First-principles data

With r²SCAN+D3(BJ), we obtain for BiSbS3 in Cm, #8 a calculated smallest valence-to-conduction band gap at the same k-point of 0.788 eV.
Calculations on Ni2InSn in Fm-3m, #225 with PBE yield an electronic density of states near the Fermi level (within about 0.2 eV) of 0.338 states/eV per atom and a mean Fermi velocity ⟨vF⟩ of 7.765 10⁵ m/s.
With PBEsol, we obtain for AgAuCu2In8 in P422, #89 an electronic density of states near the Fermi level (within about 0.4 eV) of 0.348 states/eV per atom.
Calculations on gadolinium copper oxide (Gd2CuO4) in I4/mmm, #139 with r²SCAN+D3(BJ) yield a calculated E_gap of 0.00 eV. When it is measured, the band gap is 1.41 eV (powder, diffuse reflectance).
With PBEsol, we obtain for Nb2S5 in P2/m (at 3 GPa) a cell length a of 4.810 Å, a b lattice parameter of 4.687 Å, a unit cell dimension c of 7.513 Å, a mass per unit volume of 3.579 g/cm3, a ⟨dNN⟩ of 2.349 Å and a mean Nb-site bond distance (CN = 6) of 2.385 Å.
With PBE, we obtain for rhombohedral Ba2BiTaO6 (+2.4% biaxial strain in the (10-10) plane) (remark: doubtful: the cells may differ in a second way, such as a distortion that only some of them made, so their differences needn't come from the stated change) an average volume per atom of 16.5 A^3/atom.
With PBE, we obtain for ordered CdS0.75Se0.25 in C2/m, #12 (-1.5% biaxial strain in the (001) plane, other dimensions held) an electronic density of states near the Fermi level (within about 0.2 eV) of 0.060 states/eV per atom, a total energy per atom referenced to zero strain of 5.807 meV per atom and a ⟨σ∥⟩ (tension positive) of -2.608 GPa.
Calculations on AsGa2AlN4 in P-42m, #111 with SevenNet-l3i5 (machine-learned potential) yield an E_f of -0.32 eV per atom.
With revTPSS, we obtain for ilmenite-type lithium metaniobate (remark: doubtful) an effective mass of electrons of 3.10 m_0.
With PBE, we obtain for Hf3VSi8 in C222, #21 an average volume per atom of 15.4 A^3/atom.
With PBE, we obtain for silicon(IV) oxide (SiO2) in Fd-3m, #227 (+2.4% uniaxial strain along [001], other dimensions held) (remark: doubtful) a directionally averaged hole effective mass (harmonic mean) of 1.421 m_0.
Calculations on Ga4SeS3 in P3m1 (-1.2% uniaxial strain along [1-100]) with HSE06@PBE yield a calculated E_gap of 2.07 eV.
With PBEsol, we obtain for Sc2In2AlN5 in R3m, #160 (-2.25% uniaxial strain along [0001], other dimensions held) a ⟨dNN⟩ of 2.198 Å, a minimum first-shell distance around In of 2.263 Å and a maximum first-shell In–neighbour separation r_max of 2.300 Å.
Calculations on ZrAl in P4/mmm, #123 (-1.6% uniaxial strain along [001]) with r²SCAN yield an electronic density of states near the Fermi level (within about 0.2 eV) of 0.686 states/eV per atom, a mean Fermi velocity ⟨vF⟩ of 5.207 10⁵ m/s, a total energy per atom referenced to zero strain of 1.533 meV per atom and an axial stress under uniaxial loading (tensile positive) of -1.810 GPa.
Calculations on ZrVIrSi2 in I-4m2, #119 with SevenNet-0 (machine-learned potential) yield an E_f of -0.78 eV per atom.
Calculations on Si3C5 in P-43m, #215 with PBE0 yield a calculated E_gap of 2.98 eV.
Calculations on FeIr2Ni4Ge in P4/mmm, #123 with PBE yield an average volume per atom of 12.4 A^3/atom.
Calculations on K2SrSnCl6 in P4/mmm, #123 with MACE-MPA-0 (machine-learned potential) yield an average volume per atom of 35.8 A^3/atom.
With PBEsol, we obtain for cubic calcium hafnium oxide (at 6 GPa) a cell length a of 4.020 Å, a mass per unit volume of 6.814 g/cm3, a ⟨dNN⟩ of 2.176 Å, a minimum first-shell distance around O of 2.010 Å, a maximum first-shell O–neighbour separation r_max of 2.010 Å and a volumetric strain of -3.091 %.
With PBE, we obtain for AgOsCa2O6 in Fm-3m, #225 (remark: doubtful) a mean Ag-site bond distance (CN = 6) of 2.204 Å.
Calculations on RuRh in C2, #5 (at 4 GPa) with r²SCAN yield an electronic density of states near the Fermi level (within about 0.2 eV) of 0.905 states/eV per atom.
With LDA+U, we obtain for brookite titanium(IV) oxide (-0.8% biaxial strain in the (010) plane) a calculated E_gap of 2.70 eV. As measured, unstrained TiO2 (brookite, Pbca) has a band gap of 3.2 eV (direct).
Calculations on HfWTiN3 in Imm2, #44 with PBEsol yield an E_f of -1.35 eV per atom.
Calculations on Pb2HfTiO6 in P4/mmm, #123 (at 6 GPa) with SevenNet-0 (machine-learned potential) yield an average volume per atom of 13.1 A^3/atom.